First-principles data

Q: What does r²SCAN+D3(BJ) give for HfZrS₄ (C2/m)?
A: The lattice constant a is 13.29 Å, the b-axis length is 3.645 Å, the unit cell dimension c is 6.313 Å, the ρ is 4.908 g cm⁻³, the mean distance to the closest neighbouring atom is 2.539 Å and the β (conventional cell) is 118.3 °.

Q: What does MACE-MPA-0 (machine-learned potential) give for a Cu substitutional on Al (Cu_{Al}) in B2 AlRh (1-in-16 replacement)?
A: The substitution energy is 1.7 eV.

Task: estimate the GGA-PBEsol result for zinc-blende CdTe (F-43m).
Answer: cell volume per atom 34 Å³/atom
Measurements on CdTe (F-43m) find a volume of 34.01 Å³/atom (diffraction).

Task: estimate the PET-OMat-S (machine-learned potential) result for a neutral Ga-on-In antisite (Ga_{In}) (site 1 of 3) in In₃Ga₂Al₃N₈ (P3m1) (vs. pure elements, 48 atoms/cell).
Answer: formation energy -1.6 eV

Q: What does GGA-PBE give for a neutral Rb vacancy in CsRbClI (P4mm) (32-atom cell, from the pure elements)?
A: The formation energy is 4.1 eV.

Task: estimate the revPBE result for the (101) surface of Ta2Si (I4/mcm) (9.7 Å film) (remark: doubtful: it includes the strain energy of another functional's geometry).
Answer: surface energy per unit area 2.4 J m-2

Q: What does GGA-PBEsol give for the BiSeCl(001) surface (Pnma) (thickness t = 15.0 Å)?
A: The VBM depth below vacuum is 6.0 eV.

Q: What does GGA-PBEsol give for a neutral N interstitial (Nᵢ) in epsilon-HfH₂ (I4/mmm) (calculated in a cell of 24 atoms)?
A: The near-Fermi-level density of states (DOS, window half-width ≈ 0.4 eV) is 0.251 states/eV per atom.

Task: estimate the MACE-MPA-0 (machine-learned potential) result for ZrSiO₄ (C2).
Answer: ΔHf -3.1 eV/atom
Experimentally, ZrSiO4 (I41/amd) has a formation enthalpy of -2034 kJ/mol.

Q: What does HSE03 give for W₂MoSi₆ (C222)?
A: The calculated lowest direct bandgap is 0.876 eV.

Task: estimate the SevenNet-0 (machine-learned potential) result for TiTaCN (R3m).
Answer: ΔHf -1.2 eV/atom

Task: estimate the DFT-LDA result for the (001) surface of HfP (Fm-3m) (7.9 Å film).
Answer: electron work function 3.9 eV

Q: What does HSEsol give for a 2D form of PtS₂ (P3̄m1) (N = 4 layers)?
A: The calculated energy band gap is 0.9 eV.
As measured, PtS2 (1T layered, P-3m1) has a band gap of 1.03 eV (few layers, film, 3.8 nm, 77 K, STS).

Q: What does HSE06 hybrid DFT give for the (11-20) surface of MgZn2Se3 (P3m1) (4.1 Å film)?
A: The VBM depth below vacuum is 6.5 eV.

Task: estimate the PBE+D3(BJ) result for the Ga₂AlAsSb₂(100) surface (Imm2) (thickness t = 8.6 Å).
Answer: E_vac − E_CBM 4.2 eV

Task: estimate the GGA-PBE result for a neutral O vacancy defect (Vac_{O}) (next to 1 Nb and 1 Ta) in TaNbO₅ (Pmc2₁) (calculated in a cell of 28 atoms).
Answer: calculated maximum bandgap in the neighbourhood of the Fermi energy 1.466 eV and calculated occupied-unoccupied gap 0.136 eV

Task: estimate the PBE+D3(BJ) result for a 2D form of Nb₂WMoS₈ (Cm) (N = 2 layers).
Answer: cleaving energy 0.6 J m-2

Task: estimate the GGA-PBEsol result for the (10-10) surface of HfTiC2 (R-3m) (3.7 Å film).
Answer: E_vac − E_CBM 3.6 eV

Task: estimate the PBE+D3(BJ) result for a neutral Li interstitial (Liᵢ) in TiAsCl (P3m1) (biaxially strained by +1% in the (0001) plane, cell of 27 atoms) (remark: doubtful).
Answer: total spin magnetic moment of the cell 0.289 μB and maximum local spin moment 0.027 μB

Task: estimate the PET-OMat-S (machine-learned potential) result for NbSi₃C₄ (P3m1).
Answer: GH 108.0 GPa, Young's modulus (Voigt–Reuss–Hill average) 273.7 GPa, second-order elastic constant C11 389.0 GPa, second-order elastic constant C12 110.4 GPa, second-order elastic constant C13 78.26 GPa and second-order elastic constant C33 446.2 GPa

Task: estimate the PET-OMat-S (machine-learned potential) result for the HfPt₂Se₅Te(010) surface (Cm) (thickness t = 7.5 Å).
Answer: surface energy per unit area 0.6 J m-2

Task: estimate the WC result for the (11-20) surface of ScAlN2 (P3m1) (10.0 Å film) (remark: doubtful: it includes the strain energy of another functional's geometry).
Answer: surface energy per unit area 1.5 J m-2

Q: What does PBE0 give for Li6Cl4IBr (Cmmm)?
A: The calculated energy band gap is 7.0 eV.

Q: What does GGA-PBEsol give for La₂OSe₂ (Pnma)?
A: The calculated energy band gap is 1.6 eV.

Q: What does GGA-PBEsol give for Ba₂PrSbO₆ (Fm3̄m)?
A: The near-Fermi-level density of states (DOS, window half-width ≈ 0.4 eV) is 0.630 states/eV per atom, the spin polarization around the Fermi energy is 99.44 % and the maximum local spin moment is 1.802 μB.

Q: What does GGA-PBEsol give for a Mn substitutional on Cd (Mn_{Cd}) (next to 3 S and 1 Te) in Cd₂STe (P3m1) ((0001) biaxial strain ε∥ = +3% (ordered-cell indexing), 1 of 18 sublattice sites)?
A: The lattice constant a is 4.477 Å, the unit cell dimension c is 6.915 Å, the mean dopant–neighbour distance over the 4 closest atoms is 2.565 Å and the ΔV_atom/V_atom is -0.622 %.

Q: What does PBE+D3(BJ) give for HfZr₂TaS₈ (P3m1)?
A: The ρ is 5.304 g cm⁻³, the mean distance to the closest neighbouring atom is 2.528 Å, the lattice constant a is 3.547 Å, the unit cell dimension c is 45.88 Å, the average bond length from Hf to its 6 closest atoms is 2.525 Å and the average bond length from Ta to its 6 closest atoms is 2.508 Å.

Task: estimate the DFT-LDA result for the (001) surface of Cu2Al3 (Immm) (13.9 Å film) (remark: doubtful: it includes the strain energy of another functional's geometry).
Answer: surface energy per unit area 1.1 J m-2

Task: estimate the PBE+D2 result for the CuAl₆(100) surface (C2/m) (thickness t = 13.3 Å).
Answer: electron work function 4.3 eV

Q: What does r²SCAN+D3(BJ) give for a neutral Nb-on-Hf antisite (Nb_{Hf}) in HfZrNbS₆ (P3m1) (calculated in a cell of 36 atoms)?
A: The near-Fermi-level density of states (DOS, window half-width ≈ 0.4 eV) is 0.351 states/eV per atom.

Task: estimate the GGA-PBE result for the wurtzite InSb(112̄0) surface (thickness t = 4.7 Å).
Answer: calculated lowest direct bandgap 1.396 eV
As measured, bulk InSb (sphalerite, F-43m) has a band gap of 0.17 eV (300 K, direct).

Q: What does r²SCAN+rVV10 give for a 2D form of Hf₂TeSe₃ (P3̄m1) (N = 2 layers)?
A: The VBM depth below vacuum is 5.3 eV.